Calculated properties

Crystal & Space group & System & measured & Method & Volume per atom [Å³/atom] \\
\hline
Ca2LaNbO6 & P21/c & +0.5% uniaxial strain along [001] & - & DFT-PBEsol & 14 \\
rhombohedral cesium hexafluoroosmate(V) (CsOsF₆) & R3̄m & - & - & SevenNet-0 (machine-learned potential) & 20 \\
cubic Nb₇Ru & Im3̄m & +1.5% uniaxial strain along [001] & - & DFT-HSE06 & 17 \\
YNi4Ga2Al & R-3m & - & - & DFT-PBEsol & 14 \\
monoclinic Ir₂NiCu₂Al₅ & Cm & -3% biaxial strain in the (010) plane & - & PET-OMAD-S (machine-learned potential) & 14 \\
ScIr2Cd & Fm-3m & - & - & DFT (LDA) & 16 \\
cubic silver tantalate & - & - & AgTaO3 (R3c): volume = 12.10 Å³/atom (diffraction) & DFT-HSE06 & 12 \\
monoclinic Ag₃BiSe₄ & Pc & - & - & DFT-PBEsol & 27 \\
orthorhombic Zr₃SiAs & Cmcm & - & - & DFT-HSE06 & 21 \\
orthorhombic Hf₁₁Mo & Immm & - & - & DFT-HSE06 & 22 \\
La2BiTe & Cmme & - & - & r2SCAN+SOC & 36 \\
tetragonal titanium digermanide (TiGe₂) & I4/mmm & - & TiGe2 (Fddd): volume = 15.97 Å³/atom (diffraction) & OFR2 & 16 \\
tetragonal Mg₂HfAl & P4/mmm & - & - & DFT-PBEsol & 19 \\
monoclinic CoAgRu₆ & P2/m & - & - & MACE-MPA-0 (machine-learned potential) & 14 \\
NaHSe & P21/m & - & - & LAK & 20 \\
orthorhombic ordered Zn₀.₅Cd₀.₅S₀.₂₅Se₀.₅Te₀.₂₅ & Amm2 & - & - & DFT-r2SCAN & 26 \\
tetragonal NaCaIrH₆ & P4/nmm & +0.8% biaxial strain in the (001) plane & - & DFT-PBEsol & 10 \\
tetragonal HfZr₄In & P4/mmm & - & - & rMS-RPBEl & 23 \\
orthorhombic CoNi₃ & Pmmn & - & - & SevenNet-l3i5 (machine-learned potential) & 11 \\
Ti2ZnN & P63/mmc & - & - & DFT-r2SCAN & 13 \\
CaF2 & P63/mmc & at 4 GPa & CaF2 (Fm-3m) at ambient pressure: volume = 13.59 Å³/atom (diffraction) & SevenNet-0 (machine-learned potential) & 12 \\
LaB4C4 & P-6m2 & -1.2% biaxial strain in the (0001) plane & - & MS1 & 13 \\
monoclinic RbSeO₂F & P2₁/m & +1.6% biaxial strain in the (001) plane & - & DFT-PBEsol & 20 \\
monoclinic YAgSn₂S₄ & P2/m & - & - & DFT-PBEsol & 22 \\